## GdTaO4 (P2/c), -1% biaxial strain in the (001) plane
DFT-PBEsol results
net magnetic moment μ: 1.17 μB/atom
measured: unstrained GdTaO4 (C2/c): saturation moment per atom = 1.147 μB (powder, saturating magnetisation at 2 K and 9 T)